First-principles data

[r²SCAN] V-Ni compound VNi (Pnma), Nb atom occupying a vanadium lattice site (Nb_V) (10-fold site), 1 out of 16: unit cell dimension a = 9.596 angstrom, b lattice parameter = 3.962 angstrom, c-axis length = 5.014 angstrom, average distance from the dopant site to its 10 nearest neighbors = 2.566 angstrom, lattice volume change on a per-atom basis = 1.366 %
[vdW-DF-cx] ordered Zr0.8Ti0.2Zn (P4/mmm), (110) surface, 9.2 Å thick film (remark: doubtful: it includes the strain energy of another functional's geometry): surface formation energy = 2.2 J m⁻²
[mBEEF] Sr-Co-Ni compound SrCoNi2 (R-3m), (11-20) surface, 4.0 Å thick film: average DOS within approximately ±0.2 eV of the Fermi level = 0.468 states/eV per atom, spin polarization around the Fermi energy = -33.98 %, largest on-site spin moment = 1.992 Bohr magnetons
[GGA-PBEsol] yttrium gallium aluminum nitride (YGa2AlN4) (Pmm2), S atom occupying a N lattice site (SN) (next to 2 Al and 2 Ga), 12.5% S doping: theoretical max. energy gap near EF = 1.324 eV, theoretical E_LUMO − E_HOMO = 0.000 eV
[GGA-PBEsol] ordered Hg0.5Zn0.5O (R-3m), (11-20) surface, 8.0 Å thick film: ionization energy = 5.5 eV
[r²SCAN] Nb4AlC2As (P-6m2), neutral As-on-Nb antisite defect (AsNb) (site 2 of 2), vs. pure elements, 32 atoms/cell: E_f = 4.1 eV
[HSE] CsPbAs (R3m), (010) surface, 15.3 Å film: theoretical E_gap = 0.8 eV
[r2SCAN+SOC] cesium tin(IV) chloride (Cs2SnCl6) (P-3m1): theoretical E_gap = 3.2 eV; vs measured: Cs2SnCl6 (Fm-3m): optical gap = 4.39 eV (powder, UV-vis absorption edge)
[GGA-PBEsol] calcium copper fluoride (CaCuF5) (P-1), La atom occupying a Ca lattice site (LaCa), 1 out of 4 (remark: not the ground state; doubtful: the cells may be in different spin or electronic states, so their differences needn't come from the stated change): unit cell dimension a = 5.518 angstrom, b lattice parameter = 5.516 angstrom, c-axis length = 7.741 angstrom, lattice volume change on a per-atom basis = 3.234 %
[r²SCAN] rhodium aluminum germanide (Rh2Al2Ge) (C2/m): average DOS within approximately ±0.4 eV of the Fermi level = 0.400 states/eV per atom
[HSE] fergusonite YNbO4 (C2/c), Hf substituting for Nb, 1 in 4: substitution energy = 1.4 eV
[PET-OMat-S (machine-learned potential)] Rb2SeCl6 (Fm-3m), W atom occupying a Se lattice site (WSe), 1 out of 4: substitution energy = -2.4 eV
[GGA-PBEsol] Ba-Ag-In compound BaAg3In4 (P4/mmm), neutral Ag monovacancy (VAg) (8-fold site), 32-atom host supercell: average DOS within approximately ±0.4 eV of the Fermi level = 0.453 states/eV per atom
[HSE] ordered Mg0.5Cd0.25Zn0.25Te (Amm2), In atom occupying a Cd lattice site (InCd), 1 out of 4: theoretical max. energy gap near EF = 1.738 eV, theoretical E_LUMO − E_HOMO = 0.000 eV
[GGA-PBEsol] indium bismuthide (InBi) (P4/nmm), P atom occupying an In lattice site (PIn), 1 out of 16: average DOS within approximately ±0.4 eV of the Fermi level = 0.386 states/eV per atom
[LDA] Sc-Fe-Ag compound Sc2FeAg (P4/mmm), (110) surface, 6.6 Å thick film (remark: doubtful): surface formation energy = 1.7 J m⁻²
[HSE] tantalum niobium oxide (TaNbO5) (Cm): enthalpy of formation = -2.8 eV per atom
[rev-vdW-DF2] ordered Cd0.875Zn0.125Se0.125Te0.875 (R3m), neutral Te monovacancy (VTe) (site 6 of 7), vs. pure elements, 48 atoms/cell (remark: doubtful: it includes the strain energy of another functional's geometry): E_f = 2.1 eV
[HSE] hafnium titanium oxide (HfTi2O), (100) film, ~9 Å thick, indexed on the ordered crystal's axes, outermost Ti replaced by Mo: theoretical E_gap = 0.0 eV
[r²SCAN] Y6As2Sb3Bi (P-1): unit cell dimension a = 4.303 angstrom, b lattice parameter = 8.651 angstrom, c-axis length = 9.641 angstrom
[MS-PBEl] indium gallium aluminum antimonide (In3GaAl2Sb6) (P2), Ge atom occupying an In lattice site (GeIn) (site 1 of 2), 1 out of 6 (remark: doubtful: it includes the strain energy of another functional's geometry): substitution energy = 0.9 eV
[CHGNet 0.3.0 (machine-learned potential)] HfVO4 (P21/c): lowest zone-centre optic mode frequency (negative when imaginary) = 51.68 1/cm
[MACE-MPA-0 (machine-learned potential)] Ni-Cu-Ag compound Ni8CuAg5 (Amm2): bulk modulus = 130 GPa
[GGA-PBEsol] strontium platinum palladium arsenide (SrPtPd2As) (C2/m), Ca atom occupying a Sr lattice site (CaSr), 1 out of 6: average DOS within approximately ±0.4 eV of the Fermi level = 0.453 states/eV per atom